Simulation summary

When BaF2I2Mg in Cm, no. 8 is calculated with PBE0@PBE, the theoretical E_g (direct) is 4.389 eV.

When an atomically thin sheet of BiSbTe3 is calculated with rSCAN, the theoretical E_g (direct) is 0.601 eV.

Measurements on GaN (F-43m) find a band gap of 3.28 eV. When cubic gallium nitride is calculated with LDA+SOC, the theoretical E_g (direct) is 1.536 eV.

When BaO6SrZr2 in Pmm2, no. 25 is calculated with DFT-LDA, the theoretical E_g (direct) is 3.430 eV.

We ran DFT (PBEsol) on a sheet of HfBr2 and found that its theoretical E_g (direct) is 0.823 eV.

When AlInN3Sc in P3m1, no. 156 is calculated with DFT-LDA, the theoretical E_g (direct) is 1.454 eV.

When InGa4P5 in Imm2 (+4.5% uniaxial strain along [100], other dimensions held) is calculated with PBE0@PBE, the theoretical E_g (direct) is 2.140 eV.

We ran r2SCAN meta-GGA on GeHf4O16SiSn2 in P-4m2, no. 115 (+1.6% uniaxial deformation along [110], cell otherwise fixed) and found that its theoretical E_g (direct) is 3.888 eV.

As measured, unstrained ZnIn2Se4 (thiogallate, I-4) has a smallest direct gap of 1.82 eV (300 K, optical). We ran HSE06@PBE on zinc indium selenide (ZnIn2Se4) in I-4, no. 82 ((001) biaxial strain, ε = -2%) and found that its theoretical E_g (direct) is 1.660 eV.

When Cs2N2SeZn3 in P6/mmm, no. 191 (using the Cs2Zn3N2S cell parameters) is calculated with DFT (PBE), the theoretical E_g (direct) is 0.322 eV.

Experimentally, Mg2Sn (Fm-3m) at ambient pressure has a smallest direct gap of 1.2 eV. When cubic magnesium stannide (at p = 3 GPa) is calculated with PBE0, the theoretical E_g (direct) is 3.010 eV.

We ran rev-vdW-DF2 on ordered Ge0.5Si2.5N4 in I-4, no. 82 and found that its theoretical E_g (direct) is 3.995 eV.

We ran PBE0 on CsFGeI2 in P4/mmm, no. 123 and found that its theoretical E_g (direct) is 1.911 eV.

When ordered Sn0.5Ge0.5O2 in Cmmm, no. 65 ((001) biaxial strain, ε = -0.75%) is calculated with HSE06@PBE, the theoretical E_g (direct) is 2.849 eV.

Measurements on CdGa2O4 (Fd-3m) find a band gap of 3.5 eV (powder, diffuse reflectance). When spinel CdGa2O4 in Fd-3m is calculated with HSE06@PBE, the theoretical E_g (direct) is 3.309 eV.

When zirconium germanate (ZrGeO4) in Cmmm, no. 65 (at p = 3 GPa) is calculated with DFT (PBEsol), the theoretical E_g (direct) is 1.397 eV.

When Na2Ag3Cl5 in C2/m (-1% biaxial strain in the (100) plane) is calculated with DFT (PBEsol), the theoretical E_g (direct) is 1.691 eV.

When B2O6PbSi in R-3, no. 148 is calculated with HSE06@PBE, the theoretical E_g (direct) is 6.127 eV.

In the lab, Lu3NbO7 (alloy, Fm-3m) shows a band gap of 3.8 eV (absorption edge in optical transmission). When Lu3NbO7 in Cmcm, no. 63 is calculated with DFT (PBE), the theoretical E_g (direct) is 2.940 eV.

When Ge2TeSe in R3m (-2% biaxial strain in the (0001) plane) is calculated with PBE0, the theoretical E_g (direct) is 1.094 eV.

When In0.5Ga0.5N (alloy, wurtzite, P63mc) is measured, the band gap is 1.75 eV (film, 295 K, optical absorption). We ran HSE06@PBE on ordered In0.5Ga0.5N in P3m1, no. 156 (under uniaxial strain of +1.2% in the [0001] direction) and found that its theoretical E_g (direct) is 1.261 eV.

We ran mBJ on Al3O6Sc in Pm, no. 6 (using the GaAl3O6 cell parameters) and found that its theoretical E_g (direct) is 5.280 eV.

Measurements on RbCl (Fm-3m) find a band gap of 8.3 eV. We ran GW (G0W0@PBE) on rock-salt RbCl in Fm-3m and found that its theoretical E_g (direct) is 7.828 eV.

When ordered Ge0.75Si0.25 in P-4m2, no. 115 (under uniaxial strain of +0.75% in the [100] direction) is calculated with GFN1-xTB (tight binding), the theoretical E_g (direct) is 0.226 eV.